First-principles data

| Formula | Space group | System | Method | Calculated smallest direct gap [eV] | observed |
|---|---|---|---|---|---|
| ordered Cd0.5Zn0.5Se (11-20) surface | R3m, rhombohedral | 8.3 Å slab | HSE06@PBE | 2.484 | bulk Cd0.5Zn0.5Se (alloy, F-43m): band gap = 2.1 eV (experimental value quoted from Adachi's 2009 compilation) |
| Al6 As2 P3 Sb1 (1 0 0) surface | C2, monoclinic | 6.0 Å slab | HSE03 | 0.468 | - |
| F2 Sr1 | - | (111) surface slab, thickness ≈ 10 Å, Cl substituted for the outermost F | r²SCAN | 5.966 | - |
| Pt1 S2 Se2 Sn1 | P2/m, monoclinic | 2D slab, 1 ML | PBE0@PBE | 2.943 | - |
| ordered In0.5Al0.5As0.5Sb0.5 (11-20) surface | R3m, rhombohedral | 4.3 Å slab | LDA | 1.491 | - |
| α-PbO | P4/nmm | sheet, 2 layers | LDA | 2.127 | bulk PbO (P4/nmm): smallest direct gap = 2.84 eV (300 K, optical absorption) |
| Cd1 Pb1 Se1 Te1 (11-20) surface | R3m, rhombohedral | 4.2 Å slab | GGA-PBEsol | 1.885 | - |
| zinc blende Si0.5Ge0.5 (1 1 0) surface | F-43m, cubic | 17.7 Å thick hydrogen-passivated film | MS2 | 1.219 | - |
| 4H-SiC | P63mc | (10-10) surface, 5.3 Å film, hydrogen-capped | GGA-PBEsol | 3.034 | bulk SiC (cubic, F-43m): smallest direct gap = 6.0 eV (300 K) |
| ordered Hf0.6Zr0.4S2 | C2/m, monoclinic | - | rev-vdW-DF2 | 0.981 | - |
| Cd2 S3 Zn1 | I-4m2, tetragonal | - | HSEsol | 2.196 | - |
| ordered WS1.5Se0.5 | Cm, monoclinic | 2D slab, 3-layer stack | r²SCAN | 1.375 | - |
| Al2 N1 P1 (11-20) surface | P3m1, trigonal | 3.5 Å slab | GGA-PBE | 2.701 | - |
| w-InN (11-20) surface | - | 7.1 Å slab | HSE | 1.412 | bulk InN (P63mc): band gap = 0.7 eV (photoluminescence) |
| CdSnTe3 | R3m | (11-20) surface, 8.7 Å film | LDA | 0.862 | - |
| Bi1 O8 Si2 Ta1 (1 0 0) surface | I-4m2, tetragonal | 10.3 Å slab | HSE06@PBE | 3.863 | - |
| Cl2 I1 Li3 (1 0 0) surface | I4/mmm, tetragonal | 7.8 Å slab | HSE | 4.210 | - |
| ordered Ba0.5Sr0.5O (11-20) surface | R-3m, rhombohedral | 9.6 Å slab | HSE06@PBE | 2.795 | - |
| In1 O3 Sc1 (11-20) surface | P3m1, trigonal | 10.1 Å slab | HSE | 3.023 | - |
| Bi2Te3 | R-3m | - | HSE06+D3(BJ) | 0.552 | smallest direct gap = 0.18 eV |
| ordered Si0.5Ge0.5O2 (1 0 0) surface | Cmmm, orthorhombic | 12.3 Å slab | PBE0@PBE | 5.073 | - |
| Ge1 Si4 Sn1 (0 1 0) surface | Cm, monoclinic | 8.0 Å thick hydrogen-passivated film | WC | 1.153 | - |
| corundum (Al2O3) | - | (0001) surface plane, 4.4 Å slab | PBEsol+D3(BJ) | 3.395 | bulk Al2O3 (R-3c): band gap = 8.8 eV |
| γ-CuI (1 1 0) surface | - | 8.4 Å slab | HSE06+D3(BJ) | 3.092 | bulk CuI (sphalerite, F-43m): band gap = 2.95 eV (298 K, direct) |